DFT results

Q: What does PBEsol+SOC give for Fe3S4 [C2/m]?
A: The density of states within about 0.4 eV of the Fermi level is 0.843 states/eV per atom, the largest spin moment on one atom is 1.161 μB and the largest orbital moment on one atom, in size is 0.024 μB.
Experiment gives Fe3S4 (Fd-3m) an ordered moment of 3.25 μB (for Fe, 10 K, neutron powder diffraction).

Q: What does PET-OMAD-S (machine-learned potential) give for ordered Nb5Mo0.5W0.5Sn2 [I-42m, tetragonal]?
A: The transverse speed of sound in a polycrystal is 2.507 km/s and the elastic Debye temperature is 320.5 K.

Q: What does hybrid DFT (HSE06) give for a neutral platinum self-interstitial in Ga3Pt3Sc [R-3, rhombohedral] (relative to the pure elements, supercell of 28 atoms) (remark: doubtful: it includes the strain energy of another functional's geometry)?
A: The formation energy is 0.8 eV.

Task: estimate the SG4 result for a neutral Ti vacancy (15-fold site) in Ti3Fe [Cmcm] (24-atom cell).
Answer: density of states within about 0.4 eV of the Fermi level 1.287 states/eV per atom

Q: What does hybrid DFT (HSE06) give for the MoNb (100) surface [P4/nmm, tetragonal] (9.0 Å slab) (remark: doubtful: it includes the strain energy of another functional's geometry)?
A: The surface energy is 2.8 J/m².

Task: estimate the SOGGA result for chlorine at the selenium position (next to 3 Cu and 1 Si) in Cu2Se3Si [Imm2, orthorhombic] (1 in every 15 substituted).
Answer: substitution energy 0.4 eV

Q: What does HISS give for Ca3TaNb3N8 [R-3m]?
A: The density of states within about 0.4 eV of the Fermi level is 0.197 states/eV per atom.

Task: estimate the DFT (r2SCAN) result for AuCu4 [I4/mmm, tetragonal].
Answer: density of states within about 0.2 eV of the Fermi level 0.283 states/eV per atom